DFT results

We ran r2SCAN+U on monoclinic Cr3 Li3 O8 V1 (C2/m, no. 12) and found that its calculated least direct gap is 1.17 eV.
When hexagonal B1 Cl3 (P63/m, no. 176) is calculated with r2SCAN+rVV10, the volume is 24.8 Å³ per atom. When it is measured, the volume is 26.21 Å³/atom (diffraction).
We ran DFT-r2SCAN on rhombohedral As3 Hg4 K1 (R-3m, no. 166) and found that its density is 8.02 g/cm³, its energy above competing phases is 128 meV/atom, its cohesive energy is 1.48 eV/atom and its states at Fermi level is 0.165 per eV per atom.
When orthorhombic Cl3 P1 (Pnma, no. 62) is calculated with r2SCAN+D4, the volume is 28.4 Å³ per atom.
We ran PBEsol+DMFT at 1200 K, paramagnetic on tetragonal Cr1 Ge2 O6 (P42/mnm, no. 136) (double counting: following, kelvin: 1200) and found that its paramagnet's gap by DMFT is 0.3 eV, its paramagnet's largest lasting local moment along one axis by DMFT is 2.0 μB and its largest instantaneous local moment along one axis by DMFT is 2.33 μB.
We ran DFT-r2SCAN on monoclinic Cu1 Ni2 O3 (C2/m, no. 12) and found that its energy of formation is -0.99 eV per atom.
We ran DFT-r2SCAN on Al3PSe3 (Pc) and found that its electronic permittivity by r2SCAN is 5.96.
We ran DFT-r2SCAN on rhombohedral Ba7 Ga2 Sb6 (R3, no. 146) and found that its density is 5.37 g/cm³, its energy above competing phases is 8 meV/atom and its cohesive energy is 3.50 eV/atom. Experimentally, Ba7 Ga2 Sb6 (cubic) has a density of 5.536 g/cm³ (120 K, calculated from X-ray cell).